Simulation summary

r2SCAN predicts that Pu2AgLi3S6 (#12) has an Ag local moment of -0.05 Bohr magnetons and a Pu local moment of 4.05 Bohr magnetons.

r2SCAN predicts that Al8Zn2Cu3 (#65) has a 3d-projected electron count per Cu site in the occupied bands of 9.7, an EF-referenced center of mass of the occupied Cu 3d partial DOS of -4.49 eV, a 3d-projected electron count per Zn site in the occupied bands of 9.9, an EF-referenced center of mass of the occupied Zn 3d partial DOS of -8.54 eV, a 3p-projected electron count per Al site in the occupied bands of 2.4 and an EF-referenced center of mass of the occupied Al 3p partial DOS of -4.17 eV.

r2SCAN gives Ti3PN2 (#194) a DOS at the Fermi level of 0.64 per eV per atom.

r2SCAN+rVV10 predicts that MnNi2Te3 (#11) has an EFG Vzz (Mn) of -1.44 ×10²¹ V/m², a Mn-site field-gradient asymmetry parameter of 0.89, a magnitude of CQ(Mn) of 11.5 MHz and a highest nuclear quadrupole resonance frequency of manganese of 3.09 MHz.

r2SCAN gives Pd2Mg3Y (#191) an EFG Vzz (Y) of 5.97 ×10²¹ V/m², an Y-site field-gradient asymmetry parameter of 0.00, an EFG Vzz (Mg) of 1.81 ×10²¹ V/m², a Mg-site field-gradient asymmetry parameter of 0.25, a magnitude of CQ(Mg) of 8.69 MHz and a highest nuclear quadrupole resonance frequency of magnesium of 2.57 MHz.

r2SCAN+rVV10 predicts that ε-gallium telluride (#187) has a ∂Eg/∂p of -207 meV/GPa, a theoretical band gap volume deformation potential of 4.64 eV, a theoretical dE_g^dir/d ln V of 1.32 eV and a B of 22.4 GPa. In the lab, GaTe (C2/m) shows a bulk modulus of 36.1 GPa (high-pressure diffraction).

r2SCAN predicts that CrMo4Ti (#12) has a B0 of 206 GPa.

HSE06 predicts that Pu2O5 (#15) has a theoretical band gap of 2.29 eV.